Computed values

r2SCAN+rVV10 predicts that rhombohedral Rh3Te4 [R-3m] has an E_f of -0.38 eV atom⁻¹.
r2SCAN meta-GGA predicts that U2Se4S [P42/nmc] (remark: the magnetic order is undecided) has a net spin moment of 0.00 μ_B/atom.
r2SCAN meta-GGA predicts that rhombohedral LiPt6Be [R-3] has an elastic shear modulus of 24 GPa and a Young's modulus (Y) of 70 GPa.
r2SCAN+U gives monoclinic FeScTa2O8 [P2/m] a calculated bandgap energy of 2.43 eV.
DFT (PBE) gives tetragonal AgCuB2S4 [I-4] a density of 4.34 g cm⁻³ and an atomization energy per atom of 4.11 eV atom⁻¹.
r2SCAN meta-GGA gives Zr3IrC [Cmcm] a B0 of 168 GPa.
r2SCAN+rVV10 predicts that Fe2VS4 [Fdd2] has a density of 4.19 g cm⁻³, an atomization energy per atom of 4.63 eV atom⁻¹ and a N(EF) of 0.255 per eV per atom.
HSE06 hybrid DFT predicts that rhombohedral MgAl3ZrN5 [R3m] has a calculated bandgap energy of 2.71 eV.
DD-r2SCANH with spin-orbit coupling predicts that BaY2MgO5 [Immm] has a DD-r2SCANH minimum direct gap minus fundamental gap of 0.00 eV.
r2SCAN meta-GGA predicts that tetragonal UPd2Ge2 [I4/mmm] has a max. atomic moment of 2.56 μB, a saturation magnetization of 0.00 T, a magnitude of the spin polarisation P at the Fermi energy of 0.0 % and an energetic preference for ferromagnetism over the lowest-lying alternative ordering of -55 meV per magnetic atom. Experiment gives it an ordered moment of 2 μB (ThCr2Si2 type, for U).
r2SCAN meta-GGA predicts that tetragonal ScRe4Al8 [I4/mmm] has a density of 8.10 g cm⁻³, a formation energy ΔEcp relative to the most competing phases of 29 meV per atom, an atomization energy per atom of 5.22 eV atom⁻¹ and a N(EF) of 0.37 per eV per atom.
r2SCAN+U gives orthorhombic LiMnRuO4 [Imma] a net spin moment of 0.29 μ_B/atom.
r2SCAN+rVV10 predicts that orthorhombic Li2Tl2GeTe4 [Fmm2] has a net spin moment of 0.00 μ_B/atom.
r2SCAN meta-GGA gives Th6ZrAu3 [P63mc] (no spin) an E_f of -0.36 eV atom⁻¹.
HSE06 hybrid DFT gives LuOCl [Pmmn] a calculated Eg^dir of 6.67 eV.
r2SCAN+rVV10 predicts that perovskite cesium calcium fluoride has a B0 of 58 GPa. Experimentally, CsCaF3 (Pm-3m) has a bulk modulus of 50.9 GPa (from measured elastic constants).
r2SCAN meta-GGA predicts that rhombohedral Ti2SnB [R3m] has an atomic volume of 15.2 Å³ per atom.
r2SCAN meta-GGA gives orthorhombic EuAu3 [Cmcm] an atomic volume of 22.0 Å³ per atom.
r2SCAN meta-GGA predicts that hexagonal CaNi5 [P6/mmm] has a density of 6.90 g cm⁻³, a formation energy ΔEcp relative to the most competing phases of 1 meV per atom, an atomization energy per atom of 4.30 eV atom⁻¹ and a N(EF) of 0.87 per eV per atom. Experimentally, it has a density of 6.5 g/cm³.
r2SCAN meta-GGA predicts that tetragonal vanadyl molybdate (VMoO5) [P4/n] has an E_f of -2.32 eV atom⁻¹.
r2SCAN+rVV10 gives hexagonal LiBaP [P63/mmc] a density of 3.82 g cm⁻³, a formation energy ΔEcp relative to the most competing phases of -41 meV per atom and an atomization energy per atom of 3.58 eV atom⁻¹.
r2SCAN+rVV10 predicts that cubic Na3SbTe4 [I-43m] has a density of 4.58 g cm⁻³, a formation energy ΔEcp relative to the most competing phases of 58 meV per atom and an atomization energy per atom of 2.66 eV atom⁻¹.
r2SCAN meta-GGA predicts that Be2(BF4)F3 [C2] has an E_f of -3.29 eV atom⁻¹.
r2SCAN meta-GGA predicts that orthorhombic Sc2Mn3Ge [Ama2] has a density of 5.40 g cm⁻³, a formation energy ΔEcp relative to the most competing phases of 66 meV per atom, an atomization energy per atom of 3.97 eV atom⁻¹ and a N(EF) of 0.64 per eV per atom.
r2SCAN meta-GGA predicts that BaCuFeS3 [Ama2] has a max. atomic moment of 3.03 μB, a saturation magnetization of 0.00 T and an energetic preference for ferromagnetism over the lowest-lying alternative ordering of -357 meV per magnetic atom.
r2SCAN+U gives rhombohedral NiTcO3 [R3c] a density of 6.51 g cm⁻³ and a formation energy ΔEcp relative to the most competing phases of 33 meV per atom.
r2SCAN+U predicts that tetragonal CrVWO6 [P42nm] has an energetic preference for ferromagnetism over the lowest-lying alternative ordering of -6 meV per magnetic atom.
the RPA on the volume (on PBEsol's orbitals) gives rhombohedral Fr2CsTe2 [R-3m] a volume in the random-phase approximation of 52.79 Å³ per atom.
r2SCAN+U predicts that FeMoO(PO4) [Pnma] has an atomic volume of 12.0 Å³ per atom.
r2SCAN meta-GGA predicts that monoclinic PbB6O4N4 [C2] has an E_f of -1.76 eV atom⁻¹.
r2SCAN meta-GGA predicts that orthorhombic CrNiSi [Pnma] has an atomic volume of 12.3 Å³ per atom.
BEEF-vdW predicts that LiCaScF6 [P-31c] (compare: mixture) has a DFT formation energy E_form (BEEF-vdW) of -3.877 eV atom⁻¹, a BEEF-vdW ensemble spread in E_form of 0.258 eV atom⁻¹, an ensemble uncertainty of the reaction energy for formation from the competing phases of 36 meV per atom and an ensemble fraction with E < E(competing-phase mixture) of 81 %.